Calculated properties

We ran MACE-MPA-0 (machine-learned potential) on CdScAlSe3Te (P1) and found that its shear modulus (Hill average) is 12.52 GPa, its Young's modulus (Hill average) is 32.20 GPa, its Poisson's ratio (Hill average) is 0.286, its longitudinal speed of sound in a polycrystal is 3.120 km/s, its transverse speed of sound in a polycrystal is 1.709 km/s and its elastic Debye temperature is 181.8 K. We ran HSE12s on Sn2Fe9Si (No. 71) (remark: doubtful: it relaxed to a cell whose proportions differ from the given one's by over 8%) and found that its volume is 14.4 Å³/atom. We ran PBEsol on Mg2GeO4 (Fd-3m) (-1.5% uniaxial strain along [001]) and found that its lowest optical phonon at the zone centre (negative if imaginary) is 198.1 cm⁻¹. When cubic distrontium silicide (-1.6% biaxial strain parallel to (001)) is calculated with PBEsol, the energy relative to the unstrained cell is 5.010 meV/atom and the mean in-plane stress, positive in tension is -1.253 GPa. When MgBaO2 (No. 123) is calculated with LDA (remark: doubtful: it includes the strain energy of another functional's geometry), the energy of mixing from MgO and BaO in the Fm-3m structure is 650.4 meV/atom. We ran HSE06 on PtGe2 (Fm-3m) and found that its formation energy is -0.37 eV/atom. We ran PET-OMAD-S (machine-learned potential) on InVO4 (indium orthovanadate) (No. 63) (remark: without LO-TO splitting) and found that its highest zone-center phonon is 922 cm-1. As measured, it has a highest zone-centre phonon of 918 cm⁻¹ (Raman). We ran LDA on ZrHf2C2 (No. 166) and found that its computed band gap is 0.00 eV. When Ag4NiCo (No. 123) is calculated with PBEsol (remark: without LO-TO splitting), the highest zone-center phonon is 226 cm-1. When MgO (magnesium monoxide) (No. 136) is calculated with r2SCAN, the highest zone-centre vibration of the computed cell is 625.5 cm⁻¹. We ran PBEsol on Al3In3As4Sb2 (No. 8) and found that its shear modulus (Hill average) is 27.85 GPa, its Young's modulus (Hill average) is 71.76 GPa, its Poisson's ratio (Hill average) is 0.288, its Vickers hardness (empirical estimate) is 4.205 GPa, its longitudinal speed of sound in a polycrystal is 4.377 km/s and its transverse speed of sound in a polycrystal is 2.387 km/s. When ordered In0.2Al0.8Sb (No. 119) (-2.4% biaxial strain parallel to (001)) is calculated with PBEsol (remark: without LO-TO splitting), the highest zone-center phonon is 341 cm-1.